Formula  Symmetry  Case  Theory  Remark  Highest optical phonon frequency at Γ [cm⁻¹]  observed
Au1 Lu3 O6  P-1  -  PBEsol  without LO-TO splitting  643  -
Ga3 Ru2  I4/mmm  -  PBEsol  without LO-TO splitting  238  -
Mo1 Nb1 Si4  C2/m  -  HSE06  without LO-TO splitting  409  -
2H-WS2  P63/mmc  -3% uniaxial strain along [1-100]  rev-vdW-DF2  without LO-TO splitting  435  unstrained WS2 (P63/mmc): highest zone-centre phonon = 438.3 cm⁻¹ (powder, 300 K, infrared reflectance)